orthorhombic Rb2SnBr3I3 [Fmm2] by PBE (remark: doubtful: the gap is so narrow that the bands may be inverted) → mh* (harmonic average over directions) 0.665 mₑ
monoclinic BaSrTi2O6 [Pm], neutral vacancy on the Ti sublattice, 30 atoms per supercell by r2SCAN → net spin magnetisation per cell 4 μB, maximum site-projected spin moment 0.668 μB
rhombohedral Li2TaNbO6 [R3], neutral vacancy on the Nb sublattice, 40 atoms per supercell by LDA → net spin magnetisation per cell 5 μB, maximum site-projected spin moment 0.945 μB
monoclinic GeSSe [Cc], Ga incorporated on the Ge sublattice, dopant: Ga, 12.5% by PBE+D3 (remark: doubtful: the moment doesn't fit the electron count, so bands are partly filled on this k-mesh) → net spin magnetisation per cell 0.871 μB, maximum site-projected spin moment 0.183 μB
ZrSiO4, (001) film, about 13 Å thick, with S for the outermost O by PBEsol → ionization potential 5.96 eV
monoclinic Sn2GeSiO8 [C2], neutral interstitial Ge, supercell size: 24 atoms, reference: pure elements by WC (remark: doubtful: it includes the strain energy of another functional's geometry) → E_form 0.83 eV
TiMoC [P3m1] by PBE → enthalpy of formation -0.50 eV/atom
WMoSeSTe2, 2D sheet by r2SCAN (remark: doubtful) → electron affinity 4.49 eV
KBiHf2O6 [Amm2] by PBEsol → lattice parameter a 8.223 Å, b-axis lattice constant 5.749 Å, c-axis lattice parameter 5.889 Å, crystallographic density Dx 8.363 g/cm^3, mean nearest-neighbor separation 2.128 Å, mean interatomic distance between potassium and its 20 nearest neighbouring atoms 3.219 Å
orthorhombic B3N2As [Imm2] by MACE-MPA-0 (machine-learned potential) (remark: doubtful: it relaxed to a cell whose proportions differ from the given one's by over 8%) → cell volume per atom 8.4 A^3/atom
FeB-type HfSi by PET-MAD-S 1.6 (machine-learned potential) → cell volume per atom 16.9 A^3/atom [expt.: volume 16.97 Å³/atom (diffraction)]
(001)-oriented orthorhombic Cu2NiSn surface [Cmcm], slab thickness = 4.3 Å by PBE → work function 4.43 eV